Simulation summary

1. monoclinic Ag₃PbP₇ (P2₁/m, No. 11): PET-OMat-S (machine-learned potential) formation energy per atom 0.0 eV/atom
2. hexagonal Ni₃N: r2SCAN meta-GGA (remark: doubtful: it includes the strain energy of another functional's geometry) formation energy per atom 0.0 eV/atom
3. orthorhombic Mg₂GeZnO₄ (Amm2, No. 38): GGA-PBEsol (remark: doubtful: it includes the strain energy of another functional's geometry) formation energy per atom -1.8 eV/atom
4. tetragonal Hf₃GeO₈ (P4̄m2, No. 115): GGA-PBEsol formation energy per atom -3.0 eV/atom
5. rhombohedral Na₂TaNbO₆ (R3̄, No. 148): PW91 (remark: doubtful: it includes the strain energy of another functional's geometry) formation energy per atom -2.7 eV/atom
6. cubic KNaVF₆ (F4̄3m, No. 216): GGA-PBEsol formation energy per atom -2.9 eV/atom
7. tetragonal Mg₄YNbO₈ (I4̄, No. 82): GGA-PBE formation energy per atom -2.7 eV/atom
8. rhombohedral ScGaSe₂Te (R3m, No. 160): PET-MAD-S 1.6 (machine-learned potential) (remark: doubtful: it includes the strain energy of another functional's geometry) formation energy per atom -1.1 eV/atom
9. monoclinic Sn₄AsF₄Cl (Cm, No. 8): vdW-DF2 formation energy per atom -1.7 eV/atom
10. hexagonal GeTe (P6₃mc, No. 186): r2SCAN meta-GGA (remark: doubtful: it includes the strain energy of another functional's geometry) formation energy per atom 0.1 eV/atom; vs expt.: GeTe (R3m): formation enthalpy -49.6 kJ/mol (at 298 K)
11. trigonal GeHf₃C₃Sn (P3m1, No. 156): GGA-PBE formation energy per atom 0.1 eV/atom
12. tetragonal Co₃Pt₂Si₁₀ (I4/mmm, No. 139): r2SCAN meta-GGA formation energy per atom -0.4 eV/atom